Crystal & Symmetry & Case & Functional & Remark & Highest zone-center phonon frequency [cm-1] & observed \\
\hline
NaLi2Sb & Fm-3m & - & PBE+D4 & without LO-TO splitting & 299 & - \\
rock-salt lanthanum monosulfide & - & - & PET-MAD-S 1.6 (machine-learned potential) & without LO-TO splitting & 236 & - \\
monoclinic magnesium metasilicate (MgSiO3) & C2/m & +2.25% axial strain along [010] at fixed cross-section & rigid-ion Morse (force field) & without LO-TO splitting & 910 & unstrained MgSiO3 (R-3): highest zone-centre phonon 802 cm⁻¹ (powder, 293 K, Raman spectroscopy) \\
tetragonal ZrTa2Nb2N5 & I4/mmm & - & PET-OMAD-S (machine-learned potential) & without LO-TO splitting & 628 & - \\
Cd3B2Pb3C2 & P-6m2 & - & PET-OMAD-S (machine-learned potential) & without LO-TO splitting & 491 & - \\
monoclinic MnFeCoNi & P2/m & - & MACE-MPA-0 (machine-learned potential) & without LO-TO splitting & 261 & - \\
hexagonal Pb3C2Ge & P6_3mc & - & PET-OMat-S (machine-learned potential) & without LO-TO splitting & 447 & - \\
orthorhombic CaFeOS & Pmmm & - & MACE-MPA-0 (machine-learned potential) & without LO-TO splitting & 353 & - \\
AgCuCl2 & P3m1 & +2.4% biaxial strain in the (0001) plane, other dimensions held & GFN1-xTB (tight binding) & without LO-TO splitting & 244 & - \\
tetragonal NaBiF2Br2 & P4mm & - & PBEsol & without LO-TO splitting & 290 & - \\
trigonal CdZn3SeTe3 & P3m1 & at a pressure of 1.5 GPa & PBEsol & without LO-TO splitting & 206 & - \\
orthorhombic hafnium dioxide (HfO2) & Pca2_1 & +2.4% axial strain along [100] at fixed cross-section & PET-OMat-S (machine-learned potential) & without LO-TO splitting & 712 & unstrained HfO2 (P21/c): highest zone-centre phonon 773 cm⁻¹ (Raman scattering) \\
dhcp gold & - & - & PBE & without LO-TO splitting & 131 & - \\
rhombohedral Mg2AsI & R3m & - & PBE+D3(BJ) & without LO-TO splitting & 349 & - \\
AlB2 & P6/mmm & - & PET-OMAD-S (machine-learned potential) & without LO-TO splitting & 938 & highest zone-centre phonon 980 cm⁻¹ (hexagonal AlB2-type, Raman scattering) \\
rhombohedral HgZnSeTe & R3m & - & PBE & without LO-TO splitting & 162 & - \\